Computed values

compound, space group, case, method, remark, atomic volume [Å³/atom], experiment
Rb2O8IBr, I-4m2, at 10 GPa, PBEsol, -, 15.2, -
lithium hexafluorostannate, "P321, No. 150", ε_biax = -1% in the (10-10) plane, PBEsol, doubtful: the cell isn't fully relaxed, 11.4, -
AuIn2Bi, R3m, -, r2SCAN, -, 26.8, -
Ti4CrMoNi2, P4/mmm, -, PET-OMat-S (machine-learned potential), -, 14.3, -
NiCu2, "Cmcm, No. 63", -, MACE-MPA-0 (machine-learned potential), -, 11.6, -
GaFeI6, "Cm, No. 8", at a pressure of 2 GPa, MACE-MPA-0+D3(BJ) (machine-learned potential), -, 34.7, -
BiAlRu3Y, "P-6m2, No. 187", -, PBEsol, -, 18.5, -
L12 Cu3Pd, "Pm-3m, No. 221", -1% [001] uniaxial strain, r2SCAN, -, 12.4, unstrained Cu3Pd (Pm-3m): volume 12.56 Å³/atom (diffraction)
IrLa2Ba, "R-3m, No. 166", ε_biax = -0.5% in the (0001) plane, HSE06, -, 41.6, -
beta-trisilicon tetranitride, -, -1.6% [0001] uniaxial strain, PET-OMat-S (machine-learned potential), -, 10.5, "unstrained Si3N4 (P63/m): volume 10.40 Å³/atom (295 K, diffraction)"
Zr3W2, I4/mmm, -, MACE-MPA-0 (machine-learned potential), -, 19.9, -
CrRh2Pb, I4/mmm, -1% biaxial strain in the (001) plane, PBEsol, -, 15.3, -
ScBi3Al2O9, C2/m, -, PBEsol, -, 11.6, -
Ni9Pd2Co, "I4/mmm, No. 139", "I4/mmm ordering, 56% unlike pairs", PBEsol, -, 11.1, -
FeNb8, "Fmmm, No. 69", at a pressure of 8 GPa, GFN1-xTB (tight binding), -, 16.8, -
TlRb2Cl5, "I4mm, No. 107", -, AM05, -, 36.1, -
Sc6TeO4, C2/m, -, HISS, -, 14.6, -
SnPb3S4, "Pmn21, No. 31", -, PBEsol, -, 25.4, -
Cu3Zr5, "P4/mmm, No. 123", ε_biax = +1.5% in the (001) plane, MACE-MPA-0 (machine-learned potential), -, 19.2, -
In4SeS, "Amm2, No. 38", -, r2SCAN, -, 25.8, -
HgSnSe2, "Cm, No. 8", -, r2SCAN, -, 30.1, -
IrMoTaTi, "F-43m, No. 216", -, HSE06, -, 15.5, -
Al5Ni4Ti, "P4/mmm, No. 123", ε_biax = +1% in the (001) plane, TPSS, -, 12.7, -
Sn4AuSb, "R-3m, No. 166", -, r2SCAN, -, 28.2, -
Ru6Mo, "C2/m, No. 12", ε_biax = -1.6% in the (001) plane, GFN1-xTB (tight binding), -, 14.6, -
Bi2Sr2O7, "C2/m, No. 12", -, PBEsol, -, 19.4, -
WTeO6, "Cmmm, No. 65", ε_biax = +0.8% in the (100) plane, PBEsol, -, 14.8, -
Li2Pt3Ti, "Cmmm, No. 65", -, LDA, -, 13.2, -
ilmenite-type LN, -, -, PBEsol, -, 11.0, volume 11.26 Å³/atom (diffraction)
PNO2Cl6, "C2/m, No. 12", -, rev-vdW-DF2, -, 20.9, -
CuZr2Hf, "P4/mmm, No. 123", -, WC, -, 19.4, -
Zn3Se2Te, I-4m2, +3% uniaxial strain along [100], LAK, -, 26.2, -